{"formula": "Sc4AgZn(110)", "sg": "P4/mmm", "case": "d_slab = 4.6 Å", "xc": "HSE06", "computed band gap [eV]": 0.00}
{"formula": "In5Al(010)", "sg": "Cmmm", "case": "d_slab = 13.2 Å", "xc": "HSE06", "computed band gap [eV]": 0.00}
{"formula": "rock-salt AmP", "xc": "HSE06", "computed band gap [eV]": 0.00}
{"formula": "Ba2N2F", "sg": "C2/c", "case": "(010) surface, 6.2 Å film", "xc": "HSEsol", "computed band gap [eV]": 0.00}
{"formula": "Na4H4Cl5F3", "sg": "Cm", "xc": "HSE06", "computed band gap [eV]": 6.29}
{"formula": "BaTiSe3", "sg": "P3m1", "case": "(11-20) surface, 6.8 Å film", "experiment": "bulk BaTiSe3 (P31c): band gap = 0.2 eV (lowest absorption edge in polarised infrared transmission)", "xc": "HSE06", "computed band gap [eV]": 2.06}
{"formula": "Cd3Hg2S3Se2(100)", "sg": "C2", "case": "d_slab = 4.7 Å", "xc": "r2SCAN", "computed band gap [eV]": 2.26}
{"formula": "CdZn2S3", "sg": "Cmc21", "xc": "DD-r2SCANH", "computed band gap [eV]": 3.39}
{"formula": "Mg4La4Bi3SbO2", "sg": "Amm2", "xc": "TM", "computed band gap [eV]": 0.00}
{"formula": "MgZnSi2N4", "sg": "I-4", "xc": "r2SCAN", "computed band gap [eV]": 3.81}
{"formula": "Ti3Mo2Pt(010)", "sg": "Cmmm", "case": "d_slab = 6.6 Å", "xc": "HSE06", "computed band gap [eV]": 0.00}
{"formula": "LaNiGe(11-20)", "sg": "P63/mmc", "case": "d_slab = 6.2 Å", "xc": "HSE06", "computed band gap [eV]": 0.00}
{"formula": "Hf2TiGe2(100)", "sg": "P4/mbm", "case": "d_slab = 10.3 Å", "xc": "HSE06", "computed band gap [eV]": 0.00}
{"formula": "Ga2Al2NP3", "sg": "R3m", "xc": "HSE06", "computed band gap [eV]": 0.74}
{"formula": "Cd4HgS4Se", "sg": "Imm2", "xc": "r2SCAN+SOC", "computed band gap [eV]": 0.85}
{"formula": "YCoSb2", "sg": "P4/nmm", "xc": "HSE06", "computed band gap [eV]": 0.00}
{"formula": "Rh5Pd(110)", "sg": "P4/mmm", "case": "d_slab = 5.7 Å", "xc": "PBEsol", "computed band gap [eV]": 0.00}
{"formula": "BaVS3", "sg": "Cmc21", "case": "(110) surface, 5.7 Å film", "xc": "HISS", "remark": "doubtful", "computed band gap [eV]": 0.84}
{"formula": "FePt2Au", "sg": "R-3m", "case": "(11-20) surface, 6.9 Å film", "xc": "HSE06", "computed band gap [eV]": 0.00}
{"formula": "Ru4Co(0001)", "sg": "R-3m", "case": "d_slab = 10.6 Å", "xc": "PBEsol", "computed band gap [eV]": 0.00}
{"formula": "Co2Ni3Cu2", "sg": "Cm", "xc": "r2SCAN", "computed band gap [eV]": 0.00}
{"formula": "WPt5Zn4(101)", "sg": "P4/mmm", "case": "d_slab = 11.0 Å", "xc": "HSE06", "computed band gap [eV]": 0.00}
{"formula": "Zr4AuAs(101)", "sg": "P4/mcc", "case": "d_slab = 6.3 Å", "xc": "HSE12s+SOC", "computed band gap [eV]": 0.00}
{"formula": "NbAu(100)", "sg": "Cmme", "case": "d_slab = 5.4 Å", "xc": "HSE06", "computed band gap [eV]": 0.00}
{"formula": "CaMgAu2(11-20)", "sg": "R-3m", "case": "d_slab = 4.7 Å", "xc": "HSEsol", "computed band gap [eV]": 0.00}
{"formula": "Hf5In", "sg": "P-62m", "case": "(10-10) surface, 18.8 Å film", "xc": "HSE12", "computed band gap [eV]": 0.00}
{"formula": "Ir21Al2Cd", "sg": "Immm", "xc": "HSE06", "computed band gap [eV]": 0.00}
{"formula": "rhombohedral NdOF(0001)", "case": "d_slab = 13.0 Å", "xc": "HISS", "remark": "doubtful", "computed band gap [eV]": 6.09}
{"formula": "ThZn4(100)", "sg": "I4/mmm", "case": "d_slab = 8.4 Å", "xc": "PBEsol", "computed band gap [eV]": 0.00}
{"formula": "Ag2BiSbSe4", "sg": "Imma", "xc": "SG4", "remark": "doubtful: the gap is so narrow that the bands may be crossed or inverted", "computed band gap [eV]": 0.09}
{"formula": "BaGeP2", "sg": "I-42d", "xc": "HISS", "computed band gap [eV]": 1.41}
{"formula": "Sn5SSe4", "sg": "I4/mmm", "case": "(110) surface, 11.8 Å film", "xc": "r2SCAN+rVV10", "computed band gap [eV]": 0.77}